1. Rb3GdBr6 [C2/c], gap: HSE06, wavelength: 193, period: 100, width: 30, height: 150: Meep, on r2SCAN with the gap of HSE06 extinction ratio of the wire-grid polariser at a wavelength of 193 nm 1.5 dB, WGP transmission T (λ = 193 nm) 88 %
2. CuAu-ordered Ga2AsP: HSE06 hybrid DFT calculated direct band gap 1.90 eV, volumetric mass density 4.71 g/cm³, formation energy with respect to competing phases 9 meV atom⁻¹; vs observed: GaP0.5As0.5 (alloy, F-43m): smallest direct gap = 2.04 eV (polycrystal, 1e+17 carriers per cm³, 300 K, electroreflectance)
3. Ba2InNbO6 [Fm-3m]: HSE06 hybrid DFT calculated direct band gap 5.17 eV, calculated energy gap including spin-orbit interaction 5.12 eV
4. SrAu2SiSe4 [I222]: HSE06, with r2SCAN's spin-orbit correction calculated band gap energy Eg of the photodiode material 1.29 eV
5. alpha-BiB3O6 [C2]: HSE06 hybrid DFT enthalpy of formation -2.21 eV/atom
6. AgPN2(101) surface [I-42d]: r2SCAN+rVV10 (remark: may be polar) surface energy 1.83 J/m2
7. HfZnGa [P-6m2], gap: HSE06, wavelength: 365, period: 100, width: 30, height: 150: Meep, on PBEsol extinction ratio of the wire-grid polariser at a wavelength of 365 nm 44.3 dB, WGP transmission T (λ = 365 nm) 62 %
8. Nb3AsTe3 [P63/m]: first-order quasi-harmonic phonons in HSE06 (with r2SCAN's k-mesh correction) HSE06 equilibrium volume at 300 K with phonon contributions 23.98 A^3/atom, HSE06 share of the thermal expansion from γ > 0 modes offset by γ < 0 modes at 300 K 0.00 %
9. ScRu3Al2 [Cmmm]: r2SCAN meta-GGA (remark: the magnetic order is undecided) largest atom-resolved magnetic moment 0.20 Bohr magnetons, saturation magnetization 0.06 T, magnitude of the spin polarization at the Fermi level 13 %, energetic preference for ferromagnetism over the lowest-lying alternative ordering 0.0 meV per magnetic atom
10. rock-salt SrS: r2SCAN+rVV10 bulk modulus B0 54 GPa; vs observed: bulk modulus = 58 GPa (powder)
11. In4Sb2S9 [P-3c1]: r2SCAN+rVV10 shear modulus of elasticity 25 GPa, Young's modulus 67 GPa
12. SnP2S6 [R3], temperature: 300: HSE06+D3 largest principal value of the lattice thermal conductivity tensor at 300 K (HSE06, phonon BTE) 7.40 W/m-K, average lattice thermal conductivity without isotope scattering at 300 K from the Boltzmann transport equation using HSE06 5.58 W/m-K, relative weight of the four-phonon channel in the scattering of phonons that carry heat, from HSE06-based Boltzmann transport at 300 K 6.1 %, phonon mean free path at 50% cumulative lattice thermal conductivity at 300 K (BTE, HSE06) 77.6 nm, phonon thermal conductivity along a at 300 K from the BTE with HSE06 force constants 7.40 W/m-K, lattice thermal conductivity κb at 300 K from HSE06 BTE calculations 7.40 W/m-K
13. CuIn5Te8 [C2]: r2SCAN+rVV10 bulk modulus B0 30 GPa
14. Sr2Rh5B4(021) surface [Fmmm]: r2SCAN meta-GGA surface energy 1.66 J/m2
15. Mg2GaSbO6 [R3], temperature: 300, mass of: Mg, mass: 96.0: Boltzmann equation in r2SCAN, with Mg's mass set to 96 relative coherence contribution to the lattice thermal conductivity at 300 K (BTE, r2SCAN, one element's mass changed) 2.72 %, r2SCAN BTE 4ph share of heat-carrying phonon scattering at T = 300 K with mass substitution on one element 4.4 %, mean free path above which phonons carry half of the heat at 300 K (Boltzmann transport equation, r²SCAN, altered mass for one element) 70.6 nm, r2SCAN phonon thermal conductivity in the a direction at 300 K from Boltzmann transport theory with one element's mass artificially altered 10.04 W/m-K, phonon thermal conductivity along the b axis at T = 300 K from r²SCAN Boltzmann transport calculations with the mass of one atomic species modified 10.04 W/m-K, phonon thermal conductivity in the c direction at 300 K from the BTE with r2SCAN force constants and one element assigned a different mass 9.61 W/m-K
16. Mg3CdS4 [Pmn21]: r2SCAN meta-GGA volume per atom 23.2 A^3/atom
17. Sc3TaZn3 [R3m]: r2SCAN meta-GGA (remark: the magnetic order is undecided) largest atom-resolved magnetic moment 0.13 Bohr magnetons, saturation magnetization 0.06 T, magnitude of the spin polarization at the Fermi level 37 %, energetic preference for ferromagnetism over the lowest-lying alternative ordering 4 meV per magnetic atom
18. Co5O8 [F-43m]: r2SCAN meta-GGA TDDFT absorption depth at 30.4 nm 10.5 nm, TDDFT absorption depth at 58.4 nm 6.5 nm, 30.4 nm reflectivity calculated with time-dependent DFT 1.72 %, 58.4 nm reflectivity calculated with time-dependent DFT 10.7 %
19. Cs2HgAsBr6 [Fm-3m]: r2SCAN+rVV10 enthalpy of formation -1.12 eV/atom
20. CdZn3Se4 [P-43m]: r2SCAN+rVV10 net magnetization 0.00 μB/atom
21. CaFeO4 [P2/c]: HSE06 hybrid DFT calculated band-gap energy 2.12 eV
22. Rb2CrO4 [Pnma], (102) surface, no spin: r2SCAN meta-GGA surface energy 0.28 J/m2
23. RbAlSi3O8 [P-1]: r2SCAN meta-GGA calculated band-gap energy 5.66 eV
24. HfTi4Se10 [C2/m]: r2SCAN+D4 enthalpy of formation -1.35 eV/atom